DFT results

Crystal, Space group, System, Functional, Result, experiment
Na2CrI6O18, P-1, -, PBE+U, net moment 0.1 μB per atom, -
ordered Sn0.25Ge0.5Si0.25O2, P2/m, -0.5% biaxial strain in the (001) plane, GGA-PBEsol, volume 10 Å³ per atom, -
laffittite (AgHgAsS3), -, +1.6% biaxial strain in the (010) plane, r2SCAN meta-GGA, longest distance from S to its first shell of neighbours 2.966 Å; strain normal to the (010) plane -1.201 %, -
Cs2AgSbCl6, I4/mmm, -, GGA-PBEsol, volume 29 Å³ per atom, "Cs2AgSbCl6 (Fm-3m): volume = 30.32 Å³/atom (213 K, diffraction)"
ZrAsBr, -, "sheet, +2.4% uniaxial strain in its plane, at right angles to a shortest lattice vector, other dimensions held", DFT-LDA, mean distance to the nearest neighbour 2.659 Å; height between the outermost atoms 3.179 Å; shortest distance from Zr to its first shell of neighbours 2.575 Å; longest distance from Zr to its first shell of neighbours 2.859 Å, -
InGa2P2As, P3m1, at 2 GPa, GW (G₀W₀@PBE), calculated band gap 0.8 eV, -
Mg2GeSiN4, P21, -, GGA-PBEsol, mean electron mass 0.31 electron masses, -
Zr3Ag3Hg2, Pmm2, at 8 GPa, GGA-PBEsol, volume 18 Å³ per atom, -
ordered CdS0.5Se0.5, I212121, -2% biaxial strain in the (001) plane, Stillinger-Weber (force field), "energy relative to the unstrained cell 7.275 meV/atom; mean in-plane stress, positive in tension -2.267 GPa", -
ordered In0.5Ga0.5P0.5Sb0.5, Pmm2, -, GGA-PBE, longest distance from Sb to its first shell of neighbours 2.802 Å, -
Y2Zr3Al3, Amm2, -, GGA-PBE, energy of formation -0.1 eV per atom, -
ordered Zn0.5Cd0.5O, P4/mmm, +2.4% biaxial strain in the (100) plane, DFT-LDA, volume 11 Å³ per atom, -
HfGe2NbO8, C222, -1.2% uniaxial strain along [010], PET-OMat-S (machine-learned potential), volume 13 Å³ per atom, -
ordered Sn0.5Ge0.5Se2, P-3m1, "+2.4% uniaxial strain along [0001], other dimensions held", rev-vdW-DF2, "density of states within about 0.2 eV of the Fermi level 0.311 states/eV per atom; energy relative to the unstrained cell 1.121 meV/atom; uniaxial stress, positive in tension 0.544 GPa", -
InN, -, -, GGA-PBE, lowest optical phonon at the zone centre (negative if imaginary) 84.18 cm⁻¹, -
InB3N3Sb, Pmm2, -, r2SCAN+D3(BJ), calculated band gap 0.0 eV, -